crystal & space group & system & functional & remark & result & observed \\
\hline
tetragonal Zr4NbC4 & I4/m & - & MS1 & - & volume 14.1 Å³ per atom & - \\
tetragonal Sc4FeAl3 & P4/mmm & +1.6% (001) biaxial strain & OFR2 & - & volume 18.0 Å³ per atom & - \\
ZnIn2PbAs4 & I-42m & - & PET-OMat-S (machine-learned potential) & - & formation energy -0.13 eV per atom & - \\
Sc2PtAl4Sn2 & I4/mmm & - & TPSS & - & density of states within about 0.2 eV of the Fermi level 0.407 states/eV per atom & - \\
tetragonal Li2MnSiSe4 & I-42m & +0.75% (001) biaxial strain & PET-OMat-S (machine-learned potential) & - & energy relative to the unstrained cell 0.509 meV/atom; mean in-plane stress, positive in tension 0.460 GPa & - \\
HgSnS & Cmcm & at 2 GPa & r²SCAN+rVV10 & - & longest distance from Hg to its first shell of neighbours 2.908 Å; change in volume -6.563 % & - \\
orthorhombic Lu2SSe2 & Immm & - & SCAN & - & hole mass (harmonic mean over directions) 0.375 m_e & - \\
hexagonal LiO & P63/mmc & +0.75% [1-100] uniaxial strain & hybrid DFT (HSE06) & - & calculated smallest direct gap 4.629 eV; median energy of the optical transitions 12.82 eV; energy relative to the unstrained cell 0.139 meV/atom; uniaxial stress, positive in tension 1.128 GPa & unstrained LiO (P63/mmc): optical gap 3.0 eV (powder, 295 K, UV/Vis diffuse reflectance) \\
trigonal Pb3Hg2Zn3S8 & P3m1 & - & DFT (r2SCAN) & - & formation energy -0.52 eV per atom & - \\
okayamalite (Ca2B2SiO7) & - & - & DFT (LDA) & - & mean electron effective mass 0.60 electron masses & - \\
Cu2ZnSnSe2Te2 & P1 & - & SG4 & - & density of states within about 0.4 eV of the Fermi level 0.149 states/eV per atom & - \\
triclinic C17H22B10 & P-1 & at a pressure of 0.5 GPa & HSE06+D3(BJ) & - & calculated smallest direct gap 2.705 eV & - \\
gamma-SeO2 & - & -3% (001) biaxial strain & rev-vdW-DF2 & doubtful & hole mass (harmonic mean over directions) 1.889 m_e & - \\
orthorhombic MgSnS2 & Pmm2 & - & WC & doubtful: it includes the strain energy of another functional's geometry & energy relative to the Pmmm order 7.460 meV/atom & - \\
rhombohedral AgVO3 & R-3 & - & hybrid DFT (HSE06) & - & calculated smallest direct gap 2.902 eV; median energy of the optical transitions 6.470 eV & - \\
cubic ordered Ta2.75Nb0.25Cr & Pm-3m & +1% [111] uniaxial strain & PET-OMat-S (machine-learned potential) & - & volume 16.6 Å³ per atom & - \\